Computed values

Q: What does PBEsol give for Li$_4$VCO$_6$ (C2, #5)?
A: The maximum site-projected spin moment is 0.671 μ_B.

Task: estimate the PET-MAD-S 1.6 (machine-learned potential) result for ordered Ge$_{0.5}$Si$_{0.5}$O$_2$ (P2$_1$/c, #14) (-1.2% equibiaxial strain in (010)).
Answer: atomic volume 8.4 Å³/atom

Q: What does PBEsol give for WMoO$_5$ (Amm2, #38) (+1.2% equibiaxial strain in (001))?
A: The N(E) within ~0.2 eV of E$_F$ is 0.345 states/eV per atom, the energy difference ΔE with respect to the unstrained lattice is 5.822 meV per atom and the mean in-plane stress σ$_∥$ (positive = tensile) is 6.046 GPa.

Task: estimate the r2SCAN result for CsCl-type ruthenium monosilicide.
Answer: atomic volume 12.4 Å³/atom

Q: What does PBE+D3(BJ) give for Se (Pbam)?
A: The N(E) within ~0.2 eV of E$_F$ is 0.469 states/eV per atom and the energy relative to the C2/m phase is 3.82 meV per atom.

Q: What does PBE+D3 give for Hg$_7$S$_5$Se$_2$ (I$\bar{4}$m2, #119)?
A: The atomic volume is 27.3 Å³/atom.

Q: What does revPBE+D3(BJ) give for beryllium selenide (P4$_2$/mnm, #136)?
A: The energy relative to wurtzite is 79.11 meV per atom.

Task: estimate the r2SCAN result for Ni3Si (Pm-3m) (remark: without LO-TO splitting).
Answer: highest optical phonon frequency at Γ 339 cm^-1

Q: What does PBE give for ZnInAlO4 (Imma) (+1.12% shear strain between [100] and [001])?
A: The conduction-band effective mass is 0.24 m0.

Q: What does PBEsol give for ZrTiNbN3 (P3m1)?
A: The atomic volume is 10.5 Å³/atom.

Task: estimate the HSE06 result for Sr2TiSnO6 (P4/mmm).
Answer: calculated smallest direct gap 3.791 eV

Task: estimate the LDA result for half-Heusler TiPtSn.
Answer: ε(0) 25.1

Q: What does r2SCAN give for ordered In$_{0.75}$Ga$_{0.25}$P (R3m, #160) (+3% [0001] uniaxial strain)?
A: The calculated smallest direct gap is 0.828 eV.
In the lab, In0.75Ga0.25P (P63mc) shows a band gap of 1.6 eV (nanostructure, 10 K, photoluminescence assigned to band-to-band emission).

Task: estimate the PBEsol result for a 2D form of WSeTe (isotropic in-plane strain of -0.5%).
Answer: energy difference ΔE with respect to the unstrained lattice 0.808 meV per atom and mean in-plane stress (σ$_{xx}$ + σ$_{yy}$)/2 (negative in compression) -0.669 N/m

Q: What does PBEsol give for Sn2HfZrO6 (R3m) (remark: doubtful)?
A: The average distance from the Sn site to its 3 nearest neighbors is 2.242 Å.

Task: estimate the PBE result for zirconium orthogermanate (P$\bar{4}$2$_1$m, #113).
Answer: E$_{form}$ -2.43 eV/atom

Q: What does PBE give for Pb$_3$S$_2$Se (I4/mmm, #139) ((001) in-plane biaxial strain of +2.4%, no out-of-plane cell relaxation) (remark: doubtful)?
A: The mean electronic dielectric constant ε$_∞$ is 16.29 and the direction-averaged n(0) is 4.037.

Q: What does PBE give for ordered Ge$_{0.5}$Si$_2$Sn$_{0.5}$C$_2$ (Imm2, #44) (-1% equibiaxial strain in (001))?
A: The maximum first-shell bond length around silicon is 1.958 Å and the strain perpendicular to the (001) plane is 0.678 %.

Q: What does PBEsol give for IrCo4 (I4/mmm)?
A: The N(E) within ~0.2 eV of E$_F$ is 1.345 states/eV per atom, the spin polarization near E$_F$ is -29.27 %, the maximum site-projected spin moment is 1.642 μ_B, the Drude plasma energy ħω_p averaged over directions is 5.558 eV, the Drude plasma frequency for light polarized in the basal plane is 5.981 eV and the c-axis Drude plasma frequency is 4.596 eV.

Task: estimate the PBEsol result for ScInSi2O7 (C2) (+1% biaxial strain in the (010) plane).
Answer: atomic volume 11.9 Å³/atom

Task: estimate the HSE06 result for manganese monoselenide (R$\bar{3}$m, #166) (-1% equibiaxial strain in (0001)).
Answer: total magnetic moment per atom 0.00 μB per atom

Q: What does PBEsol give for ordered W$_{0.5}$Mo$_{0.5}$Si$_2$ (P2, #3) (+3% [100] uniaxial strain)?
A: The atomic volume is 13.5 Å³/atom.

Task: estimate the PBEsol result for TiMoN$_2$ (P$\bar{3}$m1, #164) (P$\bar{3}$m1 ordering, 25% unlike pairs).
Answer: density ρ 7.429 g cm⁻³ and average nearest-neighbor distance ⟨d$_{NN}$⟩ 2.127 Å

Q: What does revTPSS give for ordered RuSn$_{0.5}$Si$_{0.5}$ (P$\bar{6}$m2, #187)?
A: The calculated band-gap energy is 0.00 eV.

Task: estimate the PBEsol result for double perovskite barium indium tantalate.
Answer: E$_{form}$ -2.81 eV/atom

Task: estimate the r2SCAN result for KV$_4$Co$_3$O$_{12}$ (R$\bar{3}$, #148).
Answer: maximum site-projected spin moment 2.550 μ_B

Task: estimate the PBEsol result for WAg (Pm-3m).
Answer: E$_{form}$ 1.13 eV/atom

Q: What does LDA give for LiCuB$_2$Si$_2$ (P$\bar{3}$m1, #164) (3 GPa)?
A: The N(E) within ~0.2 eV of E$_F$ is 0.149 states/eV per atom.

Q: What does PBE give for ScAlO3 perovskite (Pnma) (-2.4% biaxial strain in the (001) plane) (remark: without LO-TO splitting)?
A: The highest optical phonon frequency at Γ is 730 cm^-1.

Task: estimate the r2SCAN result for Ru2CuAl6 (C2/m) (+3% shear strain between [010] and [100]).
Answer: average nearest-neighbor distance ⟨d$_{NN}$⟩ 2.549 Å, shortest Al–neighbor distance in the first coordination shell 2.522 Å and maximum first-shell bond length around aluminum 3.179 Å

Task: estimate the PBE+U result for GdNi2Ga3 (Cmcm).
Answer: maximum site-projected spin moment 6.960 μ_B

Q: What does HSE06@PBE give for KNa2AuO2 (Imm2)?
A: The calculated smallest direct gap is 1.815 eV.